Calculated properties

Crystal; Symmetry; System; Theory; Remark; Theoretical energy gap [eV]; lab value
Mo₃S₅Se; R3, #146; -; evGW0@r²SCAN; -; 0.90; -
Ge3AsO4F3; P1; -; DFT-HSE06; -; 4.87; -
Nb2AuAl3; R-3m; on the lattice of Nb2NiAl3; DFT-HSE06; -; 0.00; -
TaMn₄PtC₂; Immm, #71; -; DFT-HSE06; doubtful: it relaxed to a cell whose proportions differ from the given one's by over 8%; 0.00; -
NbWZr₂S₈; P3m1, #156; under 1.5 GPa pressure; r²SCAN+D3(BJ)-ATM; -; 0.00; -
TiNBr; R3̄m, #166; (0001)-plane biaxial strain: +1.5%, cell clamped out of plane; GW (G0W0 from HSE06); -; 1.92; -
Zn₆SSe₂Te₃; Pm, #6; -; HSE06@PBE; -; 1.86; -
coesite (SiO2); C2/c; -0.8% biaxial strain in the (010) plane; GW (G0W0 from r²SCAN); -; 9.03; unstrained SiO2 (P3121): band gap = 8.6 eV (XPS valence edge plus core-level electron energy loss onset)